Simulation summary

PbAgLu in No. 186 by PET-OMat-S (machine-learned potential) => elastic constant C44 36.39 GPa, Poisson's ratio (Hill average) 0.308, longitudinal speed of sound in a polycrystal 2.992 km/s, transverse speed of sound in a polycrystal 1.574 km/s, elastic Debye temperature 180.7 K
KTlIn2Cl4 in P2/m by PBEsol => shear modulus (Hill average) 7.02 GPa, Young's modulus (Hill average) 19.04 GPa, Poisson's ratio (Hill average) 0.356, longitudinal speed of sound in a polycrystal 2.765 km/s, transverse speed of sound in a polycrystal 1.307 km/s
Mg2GeO4 in No. 12 by LDA => energy of formation -2.64 eV/atom
CoHf4Zr in No. 123, on the lattice of ZrTi4Co by HSE06 => density of states within about 0.2 eV of the Fermi level 0.644 states/eV per atom
AlCo2Mn in No. 221 by PBEsol => energy of formation -0.31 eV/atom; vs experimental value: AlCo2Mn (alloy, Pm-3m): formation enthalpy = -110.4 kJ/mol, or -0.2861 eV/atom (298 K, high-temperature direct synthesis calorimetry)
MnCo2Sn in Fm-3m, +0.5% biaxial strain in the (111) plane by PBEsol => density of states within about 0.2 eV of the Fermi level 0.335 states/eV per atom, mean Fermi velocity 5.252 10⁵ m/s, spin polarisation near the Fermi level 80.58 %, largest spin moment on one atom 3.153 μB, energy relative to the unstrained cell 0.798 meV/atom, mean in-plane stress, positive in tension 1.949 GPa; vs experimental value: unstrained MnCo2Sn (L2_1, Fm-3m): ordered moment = 3.6 μB (for Mn)
AuPtMo in No. 65 by EAM (force field) => volume 16.2 Å³/atom
ZnCaSi in No. 194, -1.5% biaxial strain in the (0001) plane by r2SCAN => strain normal to the (0001) plane 1.319 %
PtNi3Ti3Sb4 in No. 8, on the lattice of Ti3Ni3PtBi4 by GW (G₀W₀@r²SCAN) => calculated smallest direct gap 1.077 eV
NaCs2NF6 in No. 225 by r²SCAN+D3(BJ) => calculated band gap 3.20 eV
Ca4MgCdP2As2 in Cm, +1% biaxial strain in the (001) plane by PBEsol => volume 24.2 Å³/atom
PdTa2Si2 in No. 127, on the lattice of Hf2PdSi2 by BEEF-vdW => density of states within about 0.2 eV of the Fermi level 0.650 states/eV per atom
Sn2GaAu2 in No. 36, +2.4% uniaxial strain along [010] by LDA => density of states within about 0.2 eV of the Fermi level 0.258 states/eV per atom
ZrMgN2 in No. 141 by LDA => mean electron mass 0.24 m_e
Cu2NiCo in No. 187 by PBEsol => density of states within about 0.2 eV of the Fermi level 0.948 states/eV per atom, spin polarisation near the Fermi level -49.51 %, largest spin moment on one atom 1.632 μB
AlTa2Ti3C2 in No. 156 by r2SCAN => density of states within about 0.2 eV of the Fermi level 0.649 states/eV per atom